Q: What does GGA-PBE give for Mg(Al) (next to 3 As and 1 P) in ordered AlP0.5As0.5 (R3m) (1 in every 14 substituted) (remark: doubtful: it includes the strain energy of another functional's geometry)?
A: The energy of substitution is 1.06 eV.

Task: estimate the PET-OMat-S (machine-learned potential) result for a (11-20) slab of ordered Zr0.5Ti0.5Ge (P-6m2) (4.0-Å-thick slab).
Answer: specific surface energy 1.60 J/m^2

Task: estimate the PET-OMAD-S (machine-learned potential) result for VNiF (R3m).
Answer: bulk modulus 176 GPa

Task: estimate the r²SCAN result for a (100) slab of LaAgOS (P4/nmm) (16.4-Å-thick slab).
Answer: IP 4.09 eV

Task: estimate the GGA-PBE result for the (101) surface of L10 NiCu (P4/mmm) (8.0 Å film) (remark: doubtful: it includes the strain energy of another functional's geometry).
Answer: specific surface energy 1.87 J/m^2

Q: What does r²SCAN+rVV10 give for As(S) (next to 1 Mo and 2 W) in WMo2VS8 (Pmm2) (6.25% As doping) (remark: doubtful)?
A: The density of electronic states g(E) within roughly 0.4 eV on either side of the Fermi level is 0.354 states/eV per atom.

Experiment gives PbS (Fm-3m) a volume of 25.91 Å³/atom (150 K, diffraction).
Task: estimate the GGA-PBE result for rock-salt PbS.
Answer: average volume per atom 27.1 Å³/atom

Q: What does GGA-PBEsol give for a (110) slab of Fe5Co2Ni3 (P2/m) (6.4-Å-thick slab)?
A: The mean nearest-neighbour (NN) spacing is 2.378 Å, the geometric slab thickness excluding atomic radii is 5.728 Å and the shortest interatomic distance is 2.339 Å.

Task: estimate the LDA result for LaSiGeNbO8 (I-4m2).
Answer: formation enthalpy -2.85 eV per atom

Task: estimate the MACE-MPA-0+D3(BJ) (machine-learned potential) result for an atomically thin sheet of Hf2ZrS6 (C2/m) (2-layer slab).
Answer: cleavage energy Ecl 0.39 J/m^2

Q: What does revPBE give for a (001) slab of CuAl4 (Immm) (14.0-Å-thick slab)?
A: The work function φ is 3.86 eV.

Q: What does GGA-PBEsol give for ordered TiW0.5Mo0.5Si2 (Pmm2) (at a (001) biaxial strain of +1.5%, indices referred to the ordered structure's axes)?
A: The cell parameter a is 3.095 Å, the lattice parameter b is 8.126 Å and the c-axis length is 4.619 Å.

Task: estimate the r²SCAN+rVV10 result for PbSi3C3Sn (R3m).
Answer: calculated band gap 0.00 eV

Q: What does PBE+D3(BJ) give for ordered WSe1.25Te0.75 (P3m1)?
A: The calculated widest DOS gap near the Fermi level EF is 0.470 eV and the calculated occupied-unoccupied gap is 0.470 eV.

Q: What does r²SCAN give for ScAl4InN6 (C2/m)?
A: The mean Sc–neighbor distance (6 nearest neighbors) is 2.192 Å and the mean Al–neighbor distance (6 nearest neighbors) is 2.093 Å.

Task: estimate the GGA-PBEsol result for the (100) surface of Al5P3As2 (Imm2) (7.9 Å film).
Answer: IP 5.62 eV

Experiment gives MoSe2 (P63/mmc) a band gap of 1.1 eV (layer-type).
Task: estimate the B3LYP result for 2H-MoSe2 (P63/mmc).
Answer: calculated widest DOS gap near the Fermi level EF 1.706 eV and calculated occupied-unoccupied gap 1.706 eV

Q: What does revTPSS give for a (100) slab of YSc2InN4 (I-4m2) (4.6-Å-thick slab)?
A: The conduction band minimum below the vacuum level is 2.41 eV.

Q: What does HSE06@PBE give for a neutral O vacancy (site 3 of 3) in HfSn3O8 (C2/m) (36-atom cell)?
A: The calculated widest DOS gap near the Fermi level EF is 2.582 eV and the calculated occupied-unoccupied gap is 2.582 eV.

Q: What does LDA give for V(Zn)× (site 1 of 3) in ordered Mg0.375Zn0.625O (Amm2) (cell size N_atoms = 32)?
A: The net μ_spin per cell is 1.984 Bohr magnetons and the highest spin magnetic moment among all atomic sites is 0.282 Bohr magnetons.

Q: What does GGA-PBE give for the (11-20) surface of ZnSnPAs (R3m) (6.2 Å film) (remark: doubtful)?
A: The density of electronic states g(E) within roughly 0.2 eV on either side of the Fermi level is 0.279 states/eV per atom.

Q: What does rev-vdW-DF2 give for an atomically thin sheet of GeSb2Se4 (R3m) (2-layer slab) (remark: doubtful)?
A: The average interlayer spacing is 13.18 Å.

Q: What does GGA-PBEsol give for a (10-10) slab of CoAl (R-3m) (5.4-Å-thick slab)?
A: The work function φ is 4.29 eV.

Task: estimate the revPBE result for a (001) slab of V2NbTa2C5 (Immm) (15.3-Å-thick slab).
Answer: work function φ 3.63 eV